{"compound": "indium phosphide", "system": "-1% [111] uniaxial strain", "method": "PBE+D3(BJ)", "lowest optical phonon frequency at Γ (imaginary shown as negative) [1/cm]": 300.6}
{"compound": "GaAlNP", "space_group": "No. 156", "system": "ε_biax = -3% in the (0001) plane", "method": "PBEsol", "calculated bandgap energy [eV]": 0.00}
{"compound": "scandium monotelluride", "space_group": "No. 194", "system": "+3% [0001] uniaxial strain", "method": "AM05", "remark": "doubtful: the average over energy may be far from the value at the Fermi level itself, and can even change the other way", "density of states within about 0.2 eV of the Fermi energy [states/eV per atom]": 0.592}
{"compound": "V3Mn3Sn2", "space_group": "P-6m2", "system": "-0.8% biaxial strain in the (0001) plane", "method": "PET-OMat-S (machine-learned potential)", "energy relative to the unstrained structure [meV/atom]": 1.256, "mean in-plane stress σ_∥ (positive = tensile) [GPa]": -1.750}
{"compound": "lead selenide", "system": "2D slab, uniaxially strained in-plane by -1%, normal to a shortest lattice vector", "method": "r2SCAN", "E_vac − E_VBM [eV]": 4.55}
{"compound": "platinum silicide", "space_group": "No. 221", "method": "PBEsol", "density [g/cm^3]": 13.08, "mean nearest-neighbor separation [Å]": 2.640, "unit-cell edge length a [Å]": 3.048, "smallest separation between any platinum atom and another atom [Å]": 2.640, "experiment": "PtSi (MnP type, Pnma): density = 12.394 g/cm³ (X-ray density)"}
{"compound": "beryllium cadmium mercury selenide Be₂Cd₂HgSe₅", "space_group": "No. 156", "method": "RPBE", "remark": "doubtful: the gap is so narrow that the bands may be inverted", "average electron effective mass [m_e]": 0.07}
{"compound": "Li-Pd-In compound LiPdIn₂", "space_group": "No. 225", "method": "PBE", "V/N [A^3/atom]": 18.3}
{"compound": "ordered Ga₀.₅Al₀.₅P", "space_group": "No. 115", "method": "PBE", "elastic stiffness coefficient c33 [GPa]": 125.7, "elastic stiffness coefficient c44 [GPa]": 62.23, "Poisson's ratio (Hill)": 0.245, "empirically predicted hardness H_V [GPa]": 7.416, "v_L (polycrystal) [km s⁻¹]": 6.784, "polycrystalline shear wave velocity [km s⁻¹]": 3.945}
{"compound": "ordered AlP₀.₈₇₅As₀.₁₂₅", "space_group": "No. 8", "method": "PBE+D3", "remark": "doubtful: it includes the strain energy of another functional's geometry", "formation enthalpy [eV/atom]": -0.35}
{"compound": "2H-WS2", "space_group": "P63/mmc", "method": "r2SCAN+rVV10", "V/N [A^3/atom]": 18.1, "experiment": "volume = 17.68 Å³/atom (diffraction)"}
{"compound": "anduoite (ruthenium diarsenide)", "system": "+1.5% [010] uniaxial strain", "method": "SevenNet-l3i5 (machine-learned potential)", "V/N [A^3/atom]": 17.3, "experiment": "unstrained RuAs2 (Pnnm): volume = 16.61 Å³/atom (diffraction)"}
{"compound": "SrAlSnH", "space_group": "P3m1", "method": "r2SCAN", "formation enthalpy [eV/atom]": -0.55}
{"compound": "Au2InSnSb2", "space_group": "R3m", "system": "+1.5% uniaxial strain along [0001]", "method": "r2SCAN+rVV10", "density of states within about 0.2 eV of the Fermi energy [states/eV per atom]": 0.439}
{"compound": "TiAl", "space_group": "R-3m", "method": "LDA", "density of states within about 0.2 eV of the Fermi energy [states/eV per atom]": 1.028, "average Fermi velocity [10⁵ m/s]": 3.099, "relative total energy (P6̄m2 phase taken as zero) [meV/atom]": 65.82}
{"compound": "Cu2ZnSiTe4", "space_group": "I-42m", "method": "LDA", "unit-cell edge length a [Å]": 5.867, "c-axis lattice parameter [Å]": 11.65, "density [g/cm^3]": 6.052, "mean nearest-neighbor separation [Å]": 2.515, "experiment": "a = 5.972 Å (tetragonal), density = 5.77 g/cm³ (stannite, 300 K, X-ray)"}